* trigonal AlGa2InAs4 (P3m1, #156): DFT (PBEsol) (remark: doubtful) lattice thermal conductivity along the c axis at 300 K 11.39 W/(m K)
* rhombohedral Sn2Ge3SiN8 (R3m, #160): DFT (r2SCAN) (remark: doubtful: two programs disagree under PBEsol) lattice thermal conductivity along the c axis at 300 K 14.12 W/(m K)
* rhombohedral boron monoselenide (R-3m, #166), +1.6% biaxial strain in the (0001) plane: r2SCAN+D3(BJ) (remark: doubtful: two programs disagree under rev-vdW-DF2) lattice thermal conductivity along the c axis at 300 K 3.249 W/(m K)
* Ba2Ca2As2O (I4/mmm): DFT (PBEsol) (remark: doubtful) lattice thermal conductivity along the c axis at 300 K 1.665 W/(m K)
* In3GaAsBi3 (R3m): DFT (PBEsol) (remark: doubtful; metallic, and in good metals electrons carry most of the heat; the lattice part leaves out scattering by electrons, so may be too high) lattice thermal conductivity along the c axis at 300 K 1.617 W/(m K)
* tetragonal HgCuAgSiS4 (I-4, #82): DFT (r2SCAN) (remark: doubtful) lattice thermal conductivity along the c axis at 300 K 0.642 W/(m K)
* In5GaSb6 (P-4m2): DFT (r2SCAN) (remark: doubtful) lattice thermal conductivity along the c axis at 300 K 8.707 W/(m K)
* ZnSiO3 (R32): DFT (r2SCAN) (remark: doubtful) lattice thermal conductivity along the c axis at 300 K 8.612 W/(m K)
* Cd2Hg2ZnTe5 (R3m): DFT (r2SCAN) (remark: doubtful) lattice thermal conductivity along the c axis at 300 K 0.872 W/(m K)
* rhombohedral Zn3HgCd3S7 (R3m, #160): DFT (r2SCAN) (remark: doubtful) lattice thermal conductivity along the c axis at 300 K 1.193 W/(m K)
* tetragonal ordered Cd0.5Zn0.5S (I-42d, #122): DFT (PBEsol) (remark: doubtful) lattice thermal conductivity along the c axis at 300 K 10.53 W/(m K)
* rhombohedral Ga4CdP4S (R3m, #160): DFT (PBEsol) (remark: doubtful) lattice thermal conductivity along the c axis at 300 K 9.622 W/(m K)
* InGa4N5 (R3m): DFT (r2SCAN) (remark: doubtful) lattice thermal conductivity along the c axis at 300 K 44.08 W/(m K); vs experimental value: InGa4N5 (alloy, P63mc): thermal conductivity 4.7 W/(m K) (film, doped, 125 nm, along c, 295 K, time-domain thermoreflectance)
* rhombohedral ordered In0.6Al0.4Sb (R3m, #160): DFT (r2SCAN) (remark: doubtful: two programs disagree under PBEsol) lattice thermal conductivity along the c axis at 300 K 7.950 W/(m K)
* 2H-molybdenum ditelluride (P6_3/mmc, #194): rVV10 (remark: doubtful) lattice thermal conductivity along the c axis at 300 K 2.344 W/(m K); vs experimental value: thermal conductivity 2.5 W/(m K) (single crystal, along c, 300 K, TDTR)
* tetragonal In2CuAgSe4 (I-42m, #121): DFT (r2SCAN) (remark: doubtful) lattice thermal conductivity along the c axis at 300 K 2.082 W/(m K)
* rhombohedral Cd7Se5Te2 (R3m, #160): DFT (PBEsol) (remark: doubtful) lattice thermal conductivity along the c axis at 300 K 3.990 W/(m K)
* trigonal ZnCdMg4O6 (P-3m1, #164), -2.4% uniaxial strain along [0001]: DFT (PBEsol) (remark: doubtful: the k-mesh, or the interpolation on it, may be too coarse) lattice thermal conductivity along the c axis at 300 K 6.750 W/(m K)
* tetragonal In2AgAsSe2 (I-4m2, #119): DFT (r2SCAN) (remark: doubtful) lattice thermal conductivity along the c axis at 300 K 0.997 W/(m K)
* 3R-WS2 (R3m), +2.4% uniaxial strain along [1-100]: r2SCAN+D3(BJ) (remark: doubtful: two programs disagree under rev-vdW-DF2) lattice thermal conductivity along the c axis at 300 K 3.286 W/(m K); vs experimental value: unstrained WS2 (P63/mmc): thermal conductivity 2.9 W/(m K) (along c, 295 K, frequency-domain thermoreflectance)
* rhombohedral In7PAs6 (R3m, #160): DFT (r2SCAN) (remark: doubtful) lattice thermal conductivity along the c axis at 300 K 21.26 W/(m K)
* trigonal Zn2HgMgS4 (P3m1, #156): DFT (r2SCAN) (remark: doubtful: two programs disagree under PBEsol) lattice thermal conductivity along the c axis at 300 K 1.291 W/(m K)
* rhombohedral ordered Ga0.2Al0.8N (R3m, #160): DFT (r2SCAN) (remark: doubtful) lattice thermal conductivity along the c axis at 300 K 62.22 W/(m K)
* hexagonal Ga2InP3 (P6_3mc, #186): DFT (r2SCAN) (remark: doubtful) lattice thermal conductivity along the c axis at 300 K 35.17 W/(m K)
* GaS (R-3m): r2SCAN+D3(BJ) (remark: doubtful) lattice thermal conductivity along the c axis at 300 K 2.341 W/(m K); vs experimental value: GaS (P63/mmc): thermal conductivity 10 W/(m K) (single crystal, in the basal plane, 295 K, steady-state heat flow)
* 2H-SnS2 (P-3m1): r2SCAN+D3(BJ) (remark: doubtful: two programs disagree under rVV10) lattice thermal conductivity along the c axis at 300 K 2.236 W/(m K); vs experimental value: SnS2 (P-3m1): thermal conductivity 3.45 W/(m K) (nanostructure, 16 nm, in the basal plane, 295 K, microfabricated thermoelectric measurement platform)
* tetragonal ZnCaAsF (P4/nmm, #129): DFT (r2SCAN) (remark: doubtful: two programs disagree under PBEsol) lattice thermal conductivity along the c axis at 300 K 2.478 W/(m K)
* tetragonal AlB2N2P (I-4m2, #119), -1.5% uniaxial strain along [110]: DFT (PBEsol) (remark: doubtful) lattice thermal conductivity along the c axis at 300 K 62.28 W/(m K)
* ScCu2InO4 (P-3m1): DFT (PBEsol) (remark: doubtful) lattice thermal conductivity along the c axis at 300 K 19.36 W/(m K)
* trigonal ZnHgMg2Se4 (P3m1, #156): DFT (r2SCAN) (remark: doubtful) lattice thermal conductivity along the c axis at 300 K 1.067 W/(m K)
* rhombohedral BiNaTe2 (R3m, #160): DFT (PBEsol) (remark: doubtful: two programs disagree under PBEsol) lattice thermal conductivity along the c axis at 300 K 0.753 W/(m K); vs experimental value: BiNaTe2 (alloy, Fm-3m): thermal conductivity 0.64 W/(m K) (300 K)
* trigonal Zn7HgS6Te2 (P3m1, #156), +1% biaxial strain in the (0001) plane: DFT (PBEsol) (remark: doubtful) lattice thermal conductivity along the c axis at 300 K 2.023 W/(m K)